Relaxed structures from a DFT study of interstitial Ta in BAs (F-43m)

They can include metastable forms and reference structures, such as a clean host or a free molecule. Learned potentials proposed many of the starting structures, and made any amorphous part.

A periodic cell (As64B64Ta, net moment 1 μB), relaxed in r2SCAN:
129
Lattice="-9.5689 0 9.5689 0 9.5689 9.5689 -9.5689 9.5689 0" pbc="T T T"
B -4.755 4.773 0.027
B -7.185 7.206 0.024
B -0.022 2.371 2.367
B -2.401 4.777 2.381
B -4.787 7.174 2.388
B -7.182 9.561 2.383
As -3.591 3.585 3.583
As -5.982 5.979 3.586
As -8.376 8.371 3.584
As -10.778 10.753 3.579
B -0.082 4.724 4.722
B -7.234 11.884 4.726
B -4.754 0.028 4.772
B -2.402 2.383 4.776
B -4.788 4.78 4.779
B -11.935 7.205 4.774
B -7.181 7.174 4.779
B -2.397 7.17 4.779
B -9.578 9.561 4.776
B -4.791 9.565 4.779
As -5.983 3.587 5.978
As -8.374 5.978 5.977
As -3.594 5.975 5.973
As -10.753 8.387 5.977
As -5.985 8.368 5.974
As -8.399 10.741 5.968
As -13.142 10.776 5.978
As -10.791 13.13 5.969
B -7.289 14.241 7.074
B -7.186 0.027 7.204
B -4.787 2.39 7.173
B -11.933 4.774 7.205
B -7.181 4.78 7.172
B -2.399 4.78 7.169
B -9.571 7.173 7.172
B -4.79 7.171 7.17
B -0.046 7.186 7.187
B -11.932 9.597 7.178
B -7.182 9.564 7.168
B -2.4 9.562 7.17
B -4.774 11.915 7.188
B -9.568 11.963 7.169
B -14.23 7.304 7.298
As -8.377 3.584 8.37
As -10.754 5.979 8.387
As -5.986 5.976 8.367
As -13.084 8.443 8.443
As -8.374 8.368 8.367
As -3.594 8.367 8.366
As -5.983 10.75 8.377
As -15.551 10.775 8.386
As -10.751 10.78 8.376
As -13.161 13.156 8.369
As -8.376 13.153 8.383
As -10.78 15.546 8.377
B -7.182 2.384 9.559
B -9.578 4.778 9.559
B -4.792 4.78 9.563
B -11.932 7.18 9.597
B -7.182 7.169 9.563
B -2.4 7.17 9.561
B -14.351 9.596 9.595
B -9.561 9.57 9.569
B -4.792 9.562 9.56
B -0.007 9.557 9.556
B -11.959 11.97 9.571
B -7.168 11.96 9.569
B -2.404 11.955 9.555
B -9.569 14.364 9.569
As -10.779 3.582 10.749
As -8.4 5.969 10.74
As -5.983 8.378 10.748
As -17.947 10.752 10.75
As -15.56 13.132 10.741
As -13.142 5.978 10.774
As -15.551 8.387 10.775
As -10.749 8.377 10.781
As -13.154 10.779 10.779
As -8.368 10.767 10.765
As -3.598 10.759 10.755
As -10.762 13.166 10.767
As -5.975 13.153 10.766
As -13.152 15.548 10.751
As -8.375 15.556 10.767
As -10.773 17.933 10.757
B -7.235 4.727 11.882
B -4.775 7.188 11.914
B -9.567 7.171 11.963
B -11.96 9.571 11.97
B -7.167 9.571 11.957
B -2.405 9.559 11.952
B -14.36 11.963 11.962
B -9.566 11.965 11.963
B -4.785 11.959 11.958
B -11.961 14.363 11.96
B -7.176 14.354 11.955
B -9.571 16.745 11.958
As -15.59 15.507 12.932
As -10.791 5.969 13.129
As -15.56 10.742 13.131
As -17.969 13.127 13.127
As -13.161 8.368 13.155
As -8.378 8.387 13.152
As -10.763 10.768 13.163
As -5.975 10.768 13.152
As -13.149 13.154 13.154
As -8.37 13.16 13.158
As -10.762 15.555 13.153
As -13.166 17.931 13.151
B -7.288 7.079 14.242
B -14.448 14.249 14.245
B -9.572 9.571 14.364
B -11.961 11.96 14.362
B -7.176 11.957 14.352
B -9.573 14.353 14.353
As -10.78 8.377 15.548
As -13.152 10.751 15.547
As -15.594 12.934 15.511
As -18.17 15.501 15.506
Ta -15.562 15.54 15.54
As -8.376 10.768 15.554
As -10.763 13.153 15.555
As -13.004 15.643 15.643
As -15.45 18.096 15.645
B -9.571 11.959 16.744
As -10.772 10.758 17.932
As -13.168 13.153 17.929
As -17.946 17.931 17.93
As -15.451 15.644 18.094

A periodic cell (As64B64Ta, charge +2, net moment 1 μB), relaxed in r2SCAN with forces of up to 0.15 eV/Å left:
129
Lattice="-9.5689 0 9.5689 0 9.5689 9.5689 -9.5689 9.5689 0" pbc="T T T"
B -4.766 4.75 0.024
B -7.209 7.19 0.029
B -2.373 0.018 2.367
B -4.774 2.4 2.377
B -7.176 4.784 2.39
B -9.569 7.184 2.384
B -4.789 7.172 2.39
B -7.185 9.568 2.388
As -3.587 3.591 3.58
As -5.981 5.978 3.587
As -8.371 8.369 3.583
As -10.756 10.773 3.577
B -4.722 0.082 4.718
B -11.908 7.216 4.734
B -7.173 2.397 4.777
B -2.386 2.397 4.768
B -0.042 4.743 4.76
B -9.565 4.786 4.779
B -4.783 4.783 4.777
B -7.177 7.175 4.778
B -2.395 7.171 4.781
B -9.566 9.572 4.767
B -4.788 9.562 4.782
B -7.205 11.93 4.76
As -5.979 3.592 5.972
As -8.368 5.978 5.974
As -3.592 5.977 5.973
As -10.744 8.387 5.97
As -5.98 8.365 5.975
As -8.385 10.745 5.978
As -13.133 10.795 5.967
As -10.786 13.136 5.976
B -14.296 7.322 7.117
B -7.204 0.055 7.197
B -9.567 2.398 7.173
B -4.785 2.397 7.167
B -11.924 4.763 7.192
B -7.174 4.785 7.168
B -2.397 4.783 7.17
B -9.563 7.176 7.165
B -4.783 7.174 7.17
B -0.045 7.192 7.213
B -11.958 9.571 7.157
B -7.176 9.561 7.168
B -2.392 9.567 7.177
B -9.593 11.933 7.166
B -4.766 11.929 7.199
B -7.318 14.258 7.281
As -8.371 3.593 8.363
As -10.749 5.982 8.372
As -5.979 5.979 8.362
As -13.134 8.394 8.398
As -8.371 8.368 8.365
As -3.589 8.371 8.363
As -10.776 10.749 8.378
As -5.987 10.746 8.379
As -15.551 10.785 8.38
As -8.444 13.075 8.445
As -13.159 13.156 8.366
As -10.79 15.545 8.389
B -9.566 0.008 9.56
B -11.952 2.394 9.559
B -7.181 2.397 9.56
B -9.568 4.782 9.556
B -4.784 4.786 9.557
B -11.956 7.158 9.57
B -7.171 7.175 9.556
B -2.39 7.185 9.56
B -14.37 9.572 9.569
B -9.569 9.556 9.565
B -4.774 9.575 9.555
B -7.172 11.93 9.591
B -11.97 11.957 9.564
B -9.594 14.355 9.589
As -8.382 5.981 10.738
As -5.976 8.393 10.732
As -3.582 10.773 10.749
As -15.548 13.144 10.741
As -13.134 15.552 10.731
As -10.757 17.944 10.75
As -10.761 3.591 10.754
As -13.156 5.979 10.771
As -15.553 8.375 10.774
As -10.765 8.366 10.766
As -8.382 10.747 10.774
As -17.937 10.768 10.756
As -13.159 10.756 10.762
As -10.777 13.143 10.772
As -5.985 13.141 10.775
As -8.392 15.544 10.781
B -9.565 2.395 11.947
B -7.202 4.759 11.902
B -4.725 7.23 11.879
B -14.368 11.95 11.948
B -11.961 4.778 11.952
B -9.568 7.16 11.955
B -11.966 9.559 11.961
B -7.164 9.57 11.953
B -9.57 11.957 11.965
B -11.959 14.362 11.952
As -15.491 15.546 12.914
As -10.777 5.977 13.147
As -8.386 8.387 13.139
As -15.549 10.75 13.147
As -5.974 10.793 13.126
As -13.133 13.119 13.129
As -17.941 13.159 13.145
As -10.745 15.549 13.135
As -13.132 17.965 13.125
As -13.161 8.366 13.156
As -10.765 10.753 13.155
As -8.371 13.157 13.153
B -7.084 7.301 14.249
B -14.281 14.392 14.224
B -9.57 9.568 14.364
B -11.953 11.948 14.361
As -10.777 8.373 15.545
As -13.152 10.749 15.542
As -8.384 10.784 15.543
As -10.752 13.147 15.542
Ta -15.583 15.568 15.541
As -12.976 15.552 15.513
As -15.501 18.194 15.531
As -15.598 13.013 15.596
As -18.143 15.435 15.657
As -10.762 10.768 17.929
As -13.152 13.154 17.934
As -17.943 17.945 17.935
As -15.619 15.474 18.092

A periodic cell (As27B27Ta, charge +2, net moment 1 μB), relaxed in HSE06 with forces of up to 0.24 eV/Å left:
55
Lattice="-7.1767 0 7.1767 0 7.1767 7.1767 -7.1767 7.1767 0" pbc="T T T"
B -2.362 2.364 0.035
B -4.794 4.788 0.035
B -7.165 7.165 0.018
B -4.77 2.383 2.416
B -7.132 4.804 2.388
B -2.386 4.767 2.417
B -4.806 7.134 2.39
B -9.525 7.194 2.389
B -7.199 9.525 2.39
As -3.578 3.575 3.604
As -5.971 5.97 3.606
As -8.361 8.358 3.606
B -7.139 2.361 4.83
B -4.771 4.769 4.802
B -9.442 4.873 4.822
B -2.362 7.14 4.827
B -11.969 7.188 4.826
B -7.167 7.163 4.799
B -4.887 9.451 4.827
B -9.561 9.558 4.802
B -7.193 11.967 4.831
As -5.97 3.576 5.991
As -3.575 5.968 5.989
As -10.756 8.36 5.989
As -8.361 10.751 5.991
As -8.325 6.006 6.062
As -6.009 8.32 6.061
B -4.807 2.347 7.147
B -2.347 4.806 7.147
B -7.153 4.753 7.214
B -4.754 7.149 7.213
B -9.579 7.178 7.213
B -7.179 9.573 7.214
As -10.755 10.755 8.146
As -8.366 3.576 8.393
As -10.754 5.963 8.394
As -5.977 5.978 8.391
As -8.355 8.35 8.391
As -13.15 8.358 8.381
As -3.578 8.364 8.393
As -5.966 10.752 8.393
As -8.357 13.148 8.38
B -4.766 4.746 9.467
B -9.555 9.59 9.47
B -7.166 7.164 9.609
As -8.366 5.963 10.779
As -10.822 8.185 10.831
As -5.966 8.364 10.78
As -13.323 10.693 10.827
Ta -10.749 10.752 10.751
As -8.182 10.811 10.822
As -10.691 13.317 10.826
As -8.361 8.361 13.166
As -13.147 13.144 13.166
As -10.757 10.75 13.29

A periodic cell (As27B27Ta, charge +1), relaxed in HSE06 with forces of up to 0.12 eV/Å left:
55
Lattice="-7.1767 0 7.1767 0 7.1767 7.1767 -7.1767 7.1767 0" pbc="T T T"
B -2.357 2.368 0.034
B -4.783 4.789 0.032
B -0.043 2.325 2.361
B -4.767 2.386 2.418
B -7.147 4.803 2.409
B -2.384 4.769 2.41
B -4.827 7.108 2.358
B -9.524 7.18 2.41
As -3.575 3.579 3.605
As -5.978 5.975 3.607
As -8.356 8.352 3.607
B -4.883 9.439 4.706
B -7.151 2.376 4.824
B -4.775 4.772 4.802
B -2.374 7.136 4.811
B -11.952 7.175 4.821
B -7.132 7.199 4.817
B -9.559 9.556 4.802
B -7.194 11.955 4.811
B -9.395 4.918 4.943
As -5.976 3.577 5.991
As -3.577 5.968 5.993
As -10.755 8.356 5.989
As -5.957 8.379 6.043
As -8.362 10.752 5.994
As -8.274 6.061 6.093
B -4.823 2.331 7.134
B -7.135 4.774 7.228
B -9.56 7.197 7.228
B -4.746 7.165 7.215
B -7.168 9.585 7.218
B -9.551 11.957 7.163
B -7.185 14.319 7.172
As -10.795 10.719 8.169
As -8.361 3.574 8.383
As -10.756 5.968 8.382
As -5.954 5.98 8.407
As -13.172 8.333 8.353
As -8.356 8.377 8.408
As -3.566 8.367 8.401
As -5.962 10.763 8.4
As -8.372 13.132 8.384
B -4.875 4.635 9.475
B -9.688 9.473 9.483
B -7.162 7.172 9.61
As -10.82 8.155 10.748
As -13.351 10.697 10.74
As -8.364 5.967 10.779
As -5.961 8.368 10.784
Ta -10.728 10.774 10.78
As -8.213 10.881 10.891
As -10.622 13.286 10.889
As -8.373 8.36 13.152
As -13.144 13.129 13.152
As -10.645 10.853 13.3

A periodic cell (As27B27Ta, net moment 1 μB), relaxed in HSE06:
55
Lattice="-7.1767 0 7.1767 0 7.1767 7.1767 -7.1767 7.1767 0" pbc="T T T"
B -2.362 2.374 0.034
B -4.782 4.79 0.034
B -0.042 2.332 2.368
B -4.769 2.384 2.416
B -7.149 4.801 2.408
B -2.385 4.769 2.41
B -4.821 7.11 2.365
B -9.528 7.181 2.41
As -3.575 3.578 3.606
As -5.979 5.973 3.602
As -8.357 8.35 3.602
B -4.878 9.446 4.718
B -7.152 2.381 4.822
B -4.777 4.771 4.803
B -2.378 7.139 4.812
B -11.949 7.178 4.822
B -7.133 7.196 4.817
B -9.559 9.553 4.803
B -7.191 11.951 4.812
B -9.416 4.909 4.933
As -5.976 3.575 5.995
As -3.575 5.968 5.994
As -10.755 8.354 5.995
As -5.958 8.374 6.029
As -8.362 10.754 5.995
As -8.279 6.045 6.077
B -4.813 2.338 7.14
B -7.136 4.777 7.23
B -9.552 7.191 7.228
B -4.75 7.165 7.213
B -7.165 9.579 7.214
B -9.55 11.956 7.165
B -7.182 14.325 7.175
As -10.788 10.72 8.184
As -8.361 3.57 8.382
As -10.76 5.967 8.382
As -5.952 5.976 8.409
As -13.166 8.341 8.36
As -8.355 8.379 8.41
As -3.563 8.366 8.394
As -5.965 10.766 8.394
As -8.37 13.136 8.383
B -4.866 4.66 9.488
B -9.66 9.476 9.5
B -7.159 7.171 9.612
As -10.808 8.16 10.737
As -13.345 10.701 10.736
As -8.363 5.966 10.783
As -5.963 8.367 10.792
Ta -10.766 10.749 10.768
As -8.221 10.863 10.863
As -10.634 13.285 10.874
As -8.376 8.366 13.153
As -13.142 13.13 13.154
As -10.647 10.862 13.31

A periodic cell (As27B27Ta, charge -1), relaxed in HSE06 with forces of up to 0.11 eV/Å left:
55
Lattice="-7.1767 0 7.1767 0 7.1767 7.1767 -7.1767 7.1767 0" pbc="T T T"
B -7.182 7.182 0.021
B -7.19 4.82 2.422
B -9.545 7.171 2.425
B -4.731 2.443 2.512
As -3.555 3.638 3.594
As -5.983 5.995 3.597
As -8.376 8.385 3.597
B -7.196 2.401 4.812
B -4.8 4.789 4.797
B -11.961 7.163 4.814
B -7.184 7.188 4.773
B -2.422 7.183 4.842
B -9.584 9.566 4.798
B -7.184 11.945 4.841
As -5.957 8.412 5.825
As -6.004 3.583 5.968
As -8.377 5.991 5.963
As -3.617 5.978 6.012
As -10.785 8.36 5.967
As -8.39 10.747 6.007
B -7.212 4.743 7.134
B -9.619 7.157 7.136
B -4.701 7.266 7.127
B -7.08 9.691 7.121
B -9.548 2.435 7.185
B -4.799 2.39 7.177
B -11.921 4.822 7.185
B -9.585 11.955 7.213
As -5.983 10.943 8.339
As -8.377 3.614 8.373
As -6.133 5.806 8.41
As -10.746 5.992 8.374
As -8.557 8.237 8.409
Ta -6.022 8.342 8.394
As -13.161 8.381 8.383
As -3.426 8.388 8.36
As -10.785 10.758 8.388
As -8.382 13.159 8.393
B -7.394 6.972 9.507
B -7.18 2.407 9.579
B -9.542 4.821 9.594
B -4.81 4.777 9.585
B -11.957 7.187 9.578
B -9.59 9.553 9.584
As -8.368 10.748 10.748
As -10.762 8.384 10.781
As -13.159 10.78 10.78
As -10.789 13.169 10.752
As -8.396 5.972 10.859
As -5.882 8.475 10.925
B -11.934 9.608 11.934
B -9.567 11.968 11.943
As -8.385 8.385 13.172
As -10.754 10.786 13.151
As -13.154 13.154 13.176

A periodic cell (As27B27Ta, charge +5), relaxed in HSE06:
55
Lattice="-7.1767 0 7.1767 0 7.1767 7.1767 -7.1767 7.1767 0" pbc="T T T"
B -2.381 2.356 0.037
B -4.844 4.82 0.037
B -7.199 7.177 0.042
B -2.39 0.034 2.372
B -0.062 2.373 2.364
B -7.162 4.807 2.365
B -2.418 4.781 2.396
B -4.83 7.142 2.37
As -3.612 3.589 3.579
As -5.991 5.966 3.591
As -8.408 8.389 3.592
B -7.198 7.178 4.729
B -4.856 0.034 4.84
B -7.171 2.346 4.838
B -2.425 2.403 4.776
B -9.532 4.826 4.818
B -4.799 4.773 4.776
B -0.053 4.83 4.837
B -2.368 7.142 4.84
B -4.865 9.524 4.823
As -5.998 3.597 5.964
As -8.358 6.022 6.01
As -3.62 5.966 5.97
As -6.04 8.332 6.012
As -10.78 8.386 5.969
As -8.402 10.756 5.964
B -4.846 2.363 7.145
B -2.376 4.814 7.145
B -7.199 4.756 7.165
B -9.622 7.178 7.167
B -4.778 7.173 7.168
B -7.201 9.597 7.166
As -10.788 10.765 8.165
As -6.048 6.026 8.328
As -8.353 8.326 8.327
As -8.404 3.603 8.375
As -10.776 5.974 8.379
As -13.179 8.376 8.389
As -3.624 8.377 8.381
As -5.998 10.75 8.376
As -8.397 13.155 8.388
B -4.859 4.828 9.49
B -9.539 9.527 9.49
B -7.2 7.176 9.592
B -4.805 9.572 9.573
As -8.403 5.971 10.757
As -10.768 8.169 10.774
As -5.997 8.382 10.757
As -8.193 10.745 10.765
As -13.383 10.787 10.765
Ta -10.79 10.763 10.777
As -10.807 13.36 10.775
As -8.382 8.356 13.188
As -13.195 13.173 13.188
As -10.788 10.765 13.375

A periodic cell (As27B27Ta, charge +4, net moment 1 μB), relaxed in HSE06 with forces of up to 0.34 eV/Å left:
55
Lattice="-7.1767 0 7.1767 0 7.1767 7.1767 -7.1767 7.1767 0" pbc="T T T"
B -4.805 4.801 0.05
B -7.166 7.164 0.039
B -2.35 2.35 0.05
B -4.77 2.384 2.416
B -7.131 4.797 2.383
B -2.386 4.767 2.416
B -4.798 7.132 2.385
B -9.534 7.195 2.385
B -7.202 9.53 2.383
As -3.578 3.576 3.598
As -5.96 5.959 3.604
As -8.372 8.369 3.604
B -7.134 2.343 4.848
B -9.479 4.835 4.833
B -4.767 4.764 4.795
B -2.344 7.133 4.848
B -11.986 7.194 4.847
B -7.165 7.164 4.76
B -4.848 9.493 4.832
B -9.565 9.564 4.795
B -7.197 11.984 4.848
As -5.963 3.581 5.986
As -8.319 6.013 6.036
As -3.583 5.959 5.986
As -6.011 8.317 6.035
As -10.748 8.369 5.986
As -8.369 10.746 5.986
B -4.81 2.346 7.155
B -7.162 4.744 7.193
B -9.585 7.169 7.194
B -4.747 7.16 7.193
B -7.169 9.583 7.193
B -9.522 11.982 7.156
As -10.755 10.753 8.168
As -8.368 3.585 8.393
As -10.745 5.961 8.394
As -6.002 6.002 8.357
As -8.33 8.326 8.358
As -13.148 8.359 8.391
As -3.587 8.367 8.394
As -5.964 10.743 8.393
As -8.36 13.145 8.391
B -4.802 4.786 9.488
B -9.528 9.542 9.49
B -7.165 7.164 9.61
As -8.367 5.961 10.772
As -10.763 8.167 10.807
As -5.964 8.367 10.773
As -13.34 10.743 10.804
Ta -10.751 10.755 10.794
As -8.169 10.762 10.806
As -10.745 13.335 10.807
As -8.354 8.352 13.188
As -13.155 13.152 13.188
As -10.753 10.753 13.356

A periodic cell (As27B27Ta, charge +3, net moment 2 μB), relaxed in HSE06:
55
Lattice="-7.1767 0 7.1767 0 7.1767 7.1767 -7.1767 7.1767 0" pbc="T T T"
B -2.365 2.366 0.025
B -4.811 4.807 0.025
B -7.177 7.175 0.018
B -2.36 0.034 2.371
B -4.781 2.395 2.399
B -0.038 2.359 2.369
B -7.139 4.814 2.369
B -2.396 4.779 2.4
B -4.817 7.139 2.371
As -3.588 3.587 3.586
As -5.978 5.975 3.594
As -8.376 8.375 3.595
B -4.817 0.029 4.822
B -7.147 2.359 4.823
B -2.398 2.397 4.784
B -4.778 4.776 4.783
B -0.03 4.814 4.823
B -9.476 4.868 4.803
B -2.359 7.144 4.822
B -7.177 7.175 4.765
B -4.877 9.481 4.802
As -5.976 3.59 5.974
As -8.336 6.017 6.036
As -3.59 5.972 5.974
As -6.017 8.333 6.036
As -10.763 8.377 5.974
As -8.377 10.76 5.974
B -4.818 2.36 7.145
B -2.358 4.813 7.145
B -7.168 4.758 7.186
B -9.594 7.184 7.186
B -4.759 7.166 7.186
B -7.185 9.591 7.186
As -10.765 10.763 8.165
As -8.378 3.592 8.378
As -10.761 5.973 8.379
As -6.001 6.003 8.356
As -8.352 8.347 8.356
As -13.16 8.369 8.375
As -3.593 8.377 8.379
As -5.975 10.758 8.378
As -8.37 13.157 8.375
B -4.815 4.798 9.488
B -9.539 9.55 9.489
B -7.176 7.175 9.593
As -8.377 5.972 10.763
As -10.791 8.18 10.786
As -5.976 8.378 10.762
As -13.348 10.74 10.782
Ta -10.765 10.763 10.769
As -8.182 10.786 10.782
As -10.738 13.346 10.786
As -8.366 8.363 13.165
As -13.164 13.163 13.165
As -10.764 10.764 13.321

A periodic cell (As27B27Ta, charge +3), relaxed in HSE06 with forces of up to 0.33 eV/Å left:
55
Lattice="-7.1767 0 7.1767 0 7.1767 7.1767 -7.1767 7.1767 0" pbc="T T T"
B -2.364 2.371 0.035
B -4.812 4.802 0.035
B -7.177 7.175 0.023
B -2.371 0.025 2.372
B -4.781 2.394 2.406
B -0.032 2.37 2.371
B -7.144 4.803 2.371
B -2.395 4.779 2.406
B -4.806 7.148 2.373
As -3.588 3.586 3.585
As -5.973 5.971 3.587
As -8.38 8.378 3.587
B -4.812 0.024 4.831
B -7.148 2.365 4.834
B -2.398 2.396 4.784
B -4.779 4.777 4.784
B -0.028 4.808 4.834
B -9.478 4.858 4.81
B -2.365 7.149 4.831
B -7.176 7.175 4.754
B -4.875 9.492 4.809
As -5.976 3.589 5.975
As -8.331 6.026 6.022
As -3.589 5.971 5.973
As -6.022 8.323 6.021
As -10.764 8.379 5.973
As -8.377 10.76 5.974
B -4.819 2.36 7.133
B -2.357 4.813 7.133
B -7.167 4.764 7.186
B -9.593 7.185 7.187
B -4.76 7.165 7.186
B -7.186 9.586 7.186
As -10.765 10.763 8.128
As -8.376 3.598 8.377
As -10.756 5.971 8.377
As -6.003 6.007 8.364
As -8.35 8.343 8.364
As -13.158 8.374 8.372
As -3.597 8.379 8.377
As -5.977 10.751 8.377
As -8.372 13.152 8.371
B -4.781 4.755 9.447
B -9.573 9.595 9.447
B -7.177 7.175 9.602
Ta -10.765 10.764 10.744
As -8.377 5.972 10.767
As -10.789 8.19 10.81
As -5.976 8.378 10.767
As -13.344 10.737 10.81
As -8.186 10.789 10.811
As -10.741 13.336 10.81
As -8.367 8.367 13.169
As -13.163 13.16 13.169
As -10.765 10.763 13.307

A periodic cell (As27B27Ta, charge +1, net moment 2 μB), relaxed in HSE06 with forces of up to 0.18 eV/Å left:
55
Lattice="-7.1767 0 7.1767 0 7.1767 7.1767 -7.1767 7.1767 0" pbc="T T T"
B -2.372 2.374 0.031
B -4.805 4.801 0.031
B -7.178 7.173 0.006
B -2.368 0.027 2.378
B -4.782 2.393 2.402
B -0.032 2.364 2.375
B -7.149 4.806 2.378
B -2.395 4.78 2.402
B -4.809 7.147 2.377
As -3.588 3.586 3.59
As -5.981 5.979 3.585
As -8.372 8.369 3.585
B -4.801 0.023 4.817
B -7.153 2.376 4.817
B -4.783 4.782 4.788
B -0.026 4.798 4.817
B -9.488 4.867 4.833
B -7.175 7.176 4.78
B -2.376 7.151 4.815
B -4.866 9.499 4.826
B -9.57 9.567 4.788
As -5.981 3.585 5.979
As -8.339 6.009 6.02
As -3.586 5.978 5.978
As -6.006 8.343 6.015
As -10.768 8.371 5.979
As -8.372 10.764 5.979
B -4.813 2.362 7.138
B -2.366 4.807 7.14
B -7.166 4.772 7.195
B -9.581 7.182 7.192
B -4.77 7.168 7.192
B -7.182 9.579 7.191
As -10.764 10.756 8.159
As -8.373 3.585 8.376
As -10.767 5.977 8.376
As -5.987 5.99 8.373
As -13.16 8.369 8.368
As -8.36 8.358 8.37
As -3.586 8.373 8.376
As -5.98 10.765 8.376
As -8.373 13.155 8.369
B -4.806 4.768 9.472
B -9.56 9.562 9.469
B -7.175 7.174 9.595
Ta -10.767 10.77 10.732
As -8.374 5.976 10.77
As -10.794 8.208 10.782
As -5.978 8.374 10.771
As -13.332 10.729 10.781
As -8.21 10.796 10.788
As -10.719 13.326 10.799
As -8.375 8.374 13.156
As -13.156 13.152 13.156
As -10.763 10.766 13.305

A periodic cell (As27B27Ta, charge +1), relaxed in HSE06 with forces of up to 0.27 eV/Å left:
55
Lattice="-7.1767 0 7.1767 0 7.1767 7.1767 -7.1767 7.1767 0" pbc="T T T"
B -2.373 2.377 0.012
B -4.801 4.795 0.011
B -0.035 2.343 2.368
B -4.779 2.395 2.398
B -7.146 4.828 2.374
B -2.397 4.778 2.397
B -4.832 7.144 2.368
B -9.521 7.202 2.374
As -3.588 3.587 3.589
As -5.988 5.99 3.593
As -8.364 8.361 3.593
B -4.787 0.014 4.792
B -7.156 2.386 4.796
B -4.784 4.783 4.787
B -0.023 4.788 4.796
B -9.417 4.924 4.823
B -7.172 7.18 4.811
B -2.389 7.156 4.792
B -4.927 9.431 4.796
B -9.569 9.566 4.787
As -5.986 3.588 5.977
As -3.588 5.983 5.976
As -10.766 8.365 5.974
As -8.37 10.762 5.978
As -8.326 6.022 6.08
As -6.014 8.342 6.074
B -4.819 2.355 7.125
B -2.364 4.812 7.13
B -7.154 4.767 7.218
B -9.586 7.197 7.216
B -4.765 7.156 7.215
B -7.196 9.586 7.217
As -10.771 10.759 8.129
As -13.169 8.361 8.348
As -8.375 3.579 8.377
As -10.773 5.976 8.377
As -5.974 5.977 8.399
As -8.376 8.374 8.398
As -3.579 8.374 8.38
As -5.976 10.771 8.38
As -8.365 13.161 8.351
B -4.8 4.727 9.478
B -9.584 9.593 9.48
B -7.176 7.175 9.596
Ta -10.761 10.769 10.744
As -8.38 5.975 10.764
As -10.882 8.202 10.811
As -5.973 8.376 10.765
As -13.333 10.663 10.799
As -8.205 10.874 10.817
As -10.638 13.318 10.825
As -8.38 8.378 13.129
As -13.151 13.146 13.129
As -10.752 10.774 13.256
B -7.179 7.172 14.329

A periodic cell (As27B27Ta, charge +2, net moment 3 μB), relaxed in HSE06:
55
Lattice="-7.1767 0 7.1767 0 7.1767 7.1767 -7.1767 7.1767 0" pbc="T T T"
B -7.165 7.164 0.03
B -2.352 2.351 0.053
B -4.803 4.8 0.053
B -4.771 2.383 2.415
B -7.135 4.798 2.387
B -2.384 4.768 2.415
B -4.801 7.13 2.388
B -9.53 7.197 2.388
B -7.197 9.529 2.387
As -3.577 3.575 3.602
As -5.967 5.964 3.602
As -8.364 8.364 3.602
B -7.138 2.351 4.837
B -4.77 4.767 4.799
B -2.352 7.133 4.838
B -11.979 7.195 4.838
B -7.166 7.164 4.779
B -9.561 9.56 4.799
B -7.193 11.976 4.837
B -9.499 4.831 4.853
B -4.832 9.498 4.852
As -5.967 3.577 5.99
As -8.332 5.997 6.021
As -3.58 5.963 5.992
As -5.999 8.332 6.02
As -10.751 8.365 5.992
As -8.365 10.751 5.99
B -7.165 4.753 7.195
B -9.575 7.164 7.195
B -4.756 7.164 7.195
B -11.978 9.53 7.165
B -7.166 9.575 7.195
B -9.53 11.974 7.165
As -10.754 10.752 8.207
As -8.364 3.577 8.391
As -10.753 5.965 8.391
As -5.995 5.993 8.36
As -8.336 8.335 8.36
As -13.147 8.358 8.389
As -3.578 8.363 8.391
As -5.968 10.751 8.391
As -8.361 13.146 8.389
B -4.821 4.823 9.517
B -9.51 9.505 9.517
B -7.166 7.164 9.606
As -8.365 5.963 10.78
As -10.754 8.178 10.775
As -5.967 8.364 10.78
As -13.324 10.753 10.773
Ta -10.753 10.753 10.78
As -8.185 10.751 10.773
As -10.754 13.326 10.775
As -8.358 8.356 13.181
As -13.149 13.148 13.181
As -10.754 10.753 13.363

A periodic cell (As27B27Ta, charge +2, net moment 1 μB), relaxed in DD-RSH-CAM with forces of up to 0.26 eV/Å left:
55
Lattice="-7.1767 0 7.1767 0 7.1767 7.1767 -7.1767 7.1767 0" pbc="T T T"
B -2.361 2.364 0.036
B -4.795 4.788 0.036
B -7.165 7.165 0.02
B -4.77 2.383 2.417
B -7.132 4.803 2.388
B -2.385 4.768 2.417
B -4.805 7.134 2.39
B -9.526 7.194 2.389
B -7.199 9.526 2.389
As -3.578 3.575 3.603
As -5.971 5.969 3.606
As -8.361 8.359 3.606
B -7.139 2.36 4.831
B -4.771 4.769 4.802
B -9.443 4.872 4.822
B -2.36 7.139 4.829
B -11.971 7.188 4.828
B -7.167 7.163 4.797
B -4.885 9.452 4.826
B -9.561 9.559 4.802
B -7.193 11.968 4.832
As -5.97 3.575 5.991
As -3.575 5.967 5.989
As -10.756 8.361 5.989
As -8.362 10.751 5.991
As -8.326 6.006 6.061
As -6.009 8.32 6.06
B -4.807 2.347 7.148
B -2.347 4.805 7.148
B -7.153 4.753 7.213
B -4.753 7.15 7.212
B -9.58 7.178 7.212
B -7.179 9.574 7.213
As -10.755 10.755 8.147
As -8.366 3.577 8.393
As -10.753 5.963 8.394
As -5.977 5.979 8.389
As -8.355 8.348 8.389
As -13.15 8.359 8.382
As -3.579 8.365 8.393
As -5.966 10.751 8.393
As -8.357 13.147 8.381
B -4.768 4.749 9.467
B -9.553 9.587 9.47
B -7.166 7.164 9.609
As -8.365 5.963 10.779
As -10.82 8.182 10.831
As -5.966 8.364 10.779
As -13.325 10.696 10.826
Ta -10.749 10.753 10.751
As -8.181 10.809 10.821
As -10.693 13.319 10.825
As -8.361 8.361 13.167
As -13.147 13.145 13.168
As -10.757 10.75 13.294
